With TASK, we obtain for AlYB₂O₆ [R3̄, #148] (remark: doubtful) a harmonic mean of the directional hole effective masses of 2.574 m₀. Calculations on AlIn₄Ti₅ [P4/mmm, #123] with OFR2 yield a DOS near EF (about ±0.2 eV) of 0.820 states/eV per atom. With DFT-PBEsol, we obtain for Zn₄SeTe₂S [Cm, #8] (-0.8% [001] uniaxial strain) a harmonic mean of the directional hole effective masses of 0.259 m₀, a strain energy per atom of 0.374 meV atom⁻¹ and a uniaxial stress (tension positive) of -0.577 GPa. With vdW-DF-C09, we obtain for Sn₂Rh [Fm3̄m, #225] a volume per atom of 21.6 Å3/atom. Experiment gives Sn2Rh (I4/mcm) a volume of 19.37 Å³/atom (diffraction). Calculations on Ta2Pt2GeSi [Pmc21] with DFT-PBEsol yield a volume per atom of 15.3 Å3/atom. Calculations on VOBr₂ [Immm, #71] (alternating spin-up and spin-down (001) planes) with HSE06+D3(BJ) yield a magnetization M of 0.00 Bohr magnetons per atom. Calculations on Ge₃Sn₂Se₂Te₃ [C2/m, #12] with DFT-PBEsol yield a crystal density of 6.350 g/cc, an average nearest-neighbour interatomic distance of 2.866 Å, a lattice constant a of 13.88 Å, a b lattice parameter of 4.197 Å, a unit-cell parameter c of 10.29 Å and a conventional unit cell angle β of 119.6 °. Calculations on WIr2Co [Amm2] with DFT-PBEsol yield a DOS near EF (about ±0.2 eV) of 0.667 states/eV per atom, a spin polarisation near the Fermi level of 2.46 %, a Hill-averaged shear modulus GH of 184.3 GPa, an isotropic Young's modulus in the Voigt–Reuss–Hill (VRH) scheme of 470.5 GPa, a maximum local spin moment of 0.536 μ_B and a Hill-averaged Poisson ratio of 0.276. With MS-B86bl, we obtain for Co₂W₂NbTa₃ [Pmm2, #25] (cell parameters taken from Ta₃NbW₂Ru₂) a calculated bandgap of 0.00 eV. With DFT-PBEsol, we obtain for Ga₂SeS [P2/m, #10] (-0.5% [010] uniaxial strain) an electron band mass of 0.36 m₀. With DFT-r2SCAN, we obtain for RuAsTe [P2₁, #4] (remark: doubtful) an electron band mass of 1.86 m₀. With SevenNet-l3i5 (machine-learned potential), we obtain for Ga₄AgNi [P4/mmm, #123] (remark: doubtful: it relaxed to a cell whose proportions differ from the given one's by over 8%) a Hill-averaged shear modulus GH of 16.27 GPa, an isotropic Young's modulus in the Voigt–Reuss–Hill (VRH) scheme of 45.36 GPa, a C11 of 95.01 GPa, a C12 of 59.41 GPa, a C13 of 59.94 GPa and a C33 of 91.00 GPa. With PET-OMat-S+D3(BJ) (machine-learned potential), we obtain for PbCa₂Br₆ [P3̄1m, #162] a B0 of 15 GPa. With BEEF-vdW, we obtain for GaPdU [P6̄2m, #189] a DOS near EF (about ±0.2 eV) of 1.625 states/eV per atom, a spin polarisation near the Fermi level of 61.76 % and a maximum local spin moment of 2.269 μ_B. Calculations on Ag₃Ta [P6̄m2, #187] with DFT-PBEsol yield a DOS near EF (about ±0.2 eV) of 0.500 states/eV per atom, an average band velocity magnitude at EF of 5.965 10⁵ m/s, a Hill-averaged shear modulus GH of 42.11 GPa, an isotropic Young's modulus in the Voigt–Reuss–Hill (VRH) scheme of 115.0 GPa, a C11 of 215.6 GPa and a C12 of 142.0 GPa. With EAM (force field), we obtain for purple plague (AuAl2) [Fm-3m] (+2% biaxial strain in the (111) plane) a strain energy per atom of -16.74 meV atom⁻¹ and a mean in-plane stress σ∥ (positive = tensile) of -4.196 GPa. With DFT-PBEsol, we obtain for MnRePt6Ni [Fmm2] (remark: doubtful) a formation energy per atom of -0.17 eV/atom. Calculations on CdGa4As4Se [R3m] (+1% uniaxial strain along [11-20]) with CHGNet 0.3.0+D3(BJ) (machine-learned potential) yield a strain energy per atom of 0.199 meV atom⁻¹ and a uniaxial stress (tension positive) of 0.228 GPa. With DFT-PBEsol, we obtain for WPd4 [I4/m] (remark: without LO-TO splitting) a highest phonon wavenumber at q = 0 (without LO–TO splitting) of 226 cm^-1. With DFT-PBEsol, we obtain for ZnMgSSe [R3m, #160] (-2% equibiaxial strain in (101̄0)) (remark: without LO-TO splitting) a highest phonon wavenumber at q = 0 (without LO–TO splitting) of 364 cm^-1. With DFT-HSE06, we obtain for AuRu₄Ta [F4̄3m, #216] (cell parameters taken from TaFe₄Au) a calculated bandgap of 0.00 eV. Calculations on C₈H₁₄O₆Te₂ [P1̄, #2] with OFR2 yield a calculated bandgap of 3.51 eV. Calculations on MoTaN₂ [P6̄m2, #187] with DFT-HSE06 yield a volume per atom of 10.3 Å3/atom. With DFT-r2SCAN, we obtain for V2Cu5Pd [P-4m2] a reflectance R at λ = 589 nm of 50.94 %, a real part of the complex refractive index at 589 nm of 3.902, an extinction coefficient at 589 nm of 2.789, a real part of the complex refractive index at 193 nm of 1.585 and an extinction coefficient at 193 nm of 1.641.